rev-vdW-DF2 predicts that Pd2B (space group Pnnm) has a V/N of 12.7 A^3/atom. Measurements on it find a volume of 12.47 Å³/atom (diffraction). transition-state theory on r²SCAN+rVV10 gives the reaction Ru(tmm)(CO)3 → Ru(tmm)(CO)2* + CO* (Ru(tmm)(CO)3 = tricarbonyl(trimethylenemethane)ruthenium) at a full inhibitor layer of pyridine (bound by pyridine → pyridine*; 2.5 per nm²) on bare Ru(0001) (1.57 nm² cell, gas at 10 Pa) (remark: not checked against measurements; from a constrained structure, not a true saddle; the inhibitors move aside, over an unknown barrier; the top may be a constrained point on the way into the layer; with estimated vibrations) a log10 of the net rate per site in s⁻¹ at 150 °C, for this reaction in the absence of competing ones of -10.9, a log10 of the net rate per site in s⁻¹ at 250 °C, for this reaction in the absence of competing ones of -9.1 and a log10 of the net rate per site in s⁻¹ at 350 °C, for this reaction in the absence of competing ones of -7.9. ωB97X-D3(BJ) gives gaseous GaMe2Ph⁻ (doublet, anion of: dimethyl(phenyl)gallium) a stockholder (Hirshfeld) charge on Ga of 0.10 e, a net charge on each methyl ligand from Hirshfeld population analysis of -0.32 e, a Hirshfeld charge on the phenyl ligand of -0.45 e, a Hirshfeld spin density on Ga of 0.70, a Hirshfeld spin population on each methyl ligand of 0.09 and a Hirshfeld spin population on the phenyl ligand of 0.13. ωB97X-D3(BJ) predicts that gaseous SnO2⁻ (doublet, anion of: tin dioxide) has a stockholder (Hirshfeld) charge on Sn of 0.21 e, a net charge on each O atom from Hirshfeld population analysis of -0.60 e, a Hirshfeld spin density on Sn of 0.37 and a Hirshfeld spin on each O of 0.32. PBE0-D3(BJ) predicts that the gas-phase reaction PCl2(OEt) → PCl2 + OEt (remark: not checked against measurements) has a ΔH_diss(298 K) of the bond of 342.8 kJ/mol and a reaction entropy at 298 K and 1 bar of 191 J/(mol K). transition-state theory on rev-vdW-DF2//r²SCAN+rVV10 gives the reaction MoF6 → MoF5* + F* at a full inhibitor layer of ethanol (bound by EtOH + OH* → C2H5O* + H2O; 5.4 per nm²), less one molecule per cell, on amorphous Al2O3 with 7.2 OH per nm² (1.11 nm² cell, gas at 10 Pa) (remark: not checked against measurements; one patch of a glass that a learned potential made; other bonds change too; the product can fall back, so it assumes a further step that takes 1 s; the slab has a lower form; with estimated vibrations) a log10 of the net rate per site in s⁻¹ at 250 °C, for this reaction in the absence of competing ones of -9.5, a log10 of the net rate per site in s⁻¹ at 400 °C, for this reaction in the absence of competing ones of -8.1 and a log10 of the net rate per site in s⁻¹ at 550 °C, for this reaction in the absence of competing ones of -8.7. RPBE gives substitutional Mn on the Fe site at the 1/2⟨111⟩ screw dislocation in Fe (space group Im-3m) (b = 1/2⟨111⟩, ξ ∥ ⟨111⟩, defect repeated periodically every 7.4 Å along the line) (remark: the guest's moment changes sign between sites or methods; functionals differ widely in iron) a Hirshfeld moment on the Mn atom in the bulk crystal of 2.44 μB. r²SCAN+rVV10 predicts that the etch step (*Ge)(*GeH)(*Si)SiH + HCl(g) → (*Ge)(*GeH)SiHCl + *SiH (HCl breaking the Si-Si back bond) on (100) surface of Si0.5Ge0.5 in the 2×1 reconstruction with one H at each end of every dimer (silicon atom with starting bonds of 1.49 Å to hydrogen, 2.36 Å to silicon and 2.40 and 2.45 Å to germanium, losing the 2.36 Å bond, 1.22 nm² simulation cell) (remark: not checked against measurements; one random arrangement of the alloy) has a reactant adsorption energy (negative if bound) of -0.18 eV and a ΔE (separated reactants → product) of -0.34 eV. PBEsol (partly with r²SCAN force constants) + T-matrix and Boltzmann transport gives an interstitial hydrogen atom (H_{i}) in ZB InP (defect charge +1, conc. 1E20 cm-3, temp. 300 K, relaxation-time approx., w/o free-carrier scattering) (remark: the same calculation in r2SCAN missed its lab check on dopants that give free carriers; the defect's scattering is probably a little low; rough, as an atom is too loosely held to be harmonic) a frequency below which phonons contribute 50% of κL of 1.6 THz and a phonon MFP Λ at κ_cum/κL = 50% of 150 nm. ωB97M-V//ωB97X-D3(BJ) gives gaseous MoClBr2⁺ (triplet, cation of: dibromochloromolybdenum) (remark: the singlet is spin-contaminated, so the true gap is probably about twice this) a singlet–triplet electronic energy gap (ES − ET) of 0.22 eV. r2SCAN gives the recoil ejection of Cl from the surface of H-terminated Si(100)-(2×1) (initially one H per dimer atom) with 0.8 H atoms per nm² replaced by Cl (T = 0 K, cell area A = 1.18 nm², outward recoil ⊥ surface, outermost Cl bound to 1 surface Si) (remark: Bader's method divides the host's own bonds unreliably) an average net atomic charge (Bader) per Si atom bonded to it before the recoil is applied of 0.57 e. r²SCAN with HSE06 band edges gives an interstitial nickel atom (Ni_{i}) in zinc-blende BP (space group F-43m) (chemical potentials referenced to the elemental phases) (remark: a lower state may be missing; not checked against measurements) a formation energy with the Fermi level at midgap of 2.80 eV and a favoured charge state with the Fermi energy at the middle of the band gap of 0.00 e. PBE0-D3(BJ) predicts that the gas-phase reaction La(NHMe)3 → LaH(NHMe)2 + HN=CH2 (remark: not checked against measurements; the saddle lies below the separated products) has a single-step enthalpy barrier at 298 K of 135.7 kJ/mol and a ΔS‡ (298 K, 1 bar), one step of 8 J/(mol K). r²SCAN+rVV10 gives the reaction Ru(EtCp)2 → C14H17Ru* + H* (by C-H scission; Ru(EtCp)2 = bis(ethylcyclopentadienyl)ruthenium) on clean Cu(111) (lateral cell area: 0.88 nm²) (remark: crowded by its periodic images) a dTS(C–H) of the bond cleaved in the reaction of 1.61 angstrom, a lower bound on the magnitude of the imaginary vibrational frequency at the transition state of 862 1/cm and a zero-point energy correction to the transition-state energy relative to the separated reactants of -0.27 eV. RPA on r²SCAN's orbitals predicts that a single Cu interstitial in amorphous SiOₓ, x = 1.75 (charge: +1, configurational average over supercells) (remark: not checked against measurements; the glass is a bond-switching model; from 1 of 2 cells) has an Em − Em(r2SCAN) for migration 10 Å from the lowest site of 0.00 eV. a collision-limit estimate on CCSD(T)//PBE0-D3(BJ) with Lindemann falloff predicts that the gas-phase reaction CH3NHCHCH2 → CH3NCHCH2 + H (remark: not checked against measurements) has a log k upper limit (base 10, k in s⁻¹) at 300 °C and 100 Pa N2 of -16.1.